DFT results

Sr₂YSbO₆ (space group R3̄), (112̄0) face, thickness t = 11.7 Å by HLE16 => calculated minimum direct band gap 2.785 eV
TaFe (space group Pm3̄m), substitutional vanadium impurity at the Ta site, 1-in-16 replacement by PBEsol => density of states within about 0.4 eV of the Fermi energy 0.859 states/eV per atom, degree of spin polarisation around E_F 56.36 %, net spin magnetisation per cell 14.21 μB, max. atomic spin moment m_s 1.083 μB
RbK₂I₃ (space group P3̄m1), (101̄0) face, thickness t = 13.1 Å by r²SCAN => calculated bandgap energy 3.25 eV
Cd₂Si₂SbPAs₂ (space group C2) by r²SCAN => polycrystalline transverse sound velocity 2.612 km/s, Debye temperature from elastic wave velocities 297.7 K
Cs₄KH₅ (space group R3̄m) by PBEsol (remark: without LO-TO splitting) => ω_max(Γ) 724 cm^-1
CaMgP₂Se₆ (space group R3), two-dimensional (2D) nanosheet, number of layers: 3 by r2SCAN+D3(BJ) => energy of cleavage 0.28 J m-2
CeNi2As2 (space group P4/nmm) by PBEsol => E_form -0.86 eV atom⁻¹
Pt5Cu6 (space group P1), neutral B interstitial, 33-atom cell, Pt-rich by PBEsol => defect formation enthalpy ΔH_f 0.20 eV
CoAlSi (space group F-43m), Cu substituting for Co, 1 in 8 by r²SCAN => substitution energy E_sub 0.22 eV
HfMoSi₄ (space group P4/mmm), (110) face, thickness t = 4.5 Å by r²SCAN => density of states within about 0.2 eV of the Fermi energy 0.569 states/eV per atom
A15 Nb3Si (space group Pm-3n), Li substituting for Nb, 1 in 24 by r²SCAN => a-axis length 5.091 Å, average bond length at the dopant site (14 nearest neighbors) 2.981 Å, per-atom volume change ΔV/V_0 -0.410 %
Cs₂GeClBr₅ (space group I4mm), substitutional Si impurity at the Ge site (SiGe), 1-in-4 replacement by RS-DDH (remark: doubtful) => calculated largest energy gap near the Fermi level 3.073 eV
Cd8SSe3Te4 (space group P3m1), As substituting for Se (site 2 of 3), 1 in 9 by MACE-MPA-0 (machine-learned potential) => substitution energy E_sub 1.24 eV
Ga₉NAs₈ (space group P31m), neutral Ga vacancy (VGa) (site 2 of 4), supercell of 36 atoms by r²SCAN => mean outward relaxation of the nearest neighbours around the defect -0.299 Å, maximum host-atom displacement 0.307 Å
vanadium (space group Fd3̄m), (001) face, thickness t = 8.0 Å by vdW-DF => electron work function 3.12 eV; vs expt.: V (Im-3m): work function 4.3 eV
YNi2Al2 (space group I4/mmm), neutral Al interstitial, 30-atom cell, from the pure elements by HSE06 (remark: doubtful: it includes the strain energy of another functional's geometry) => defect formation enthalpy ΔH_f 1.95 eV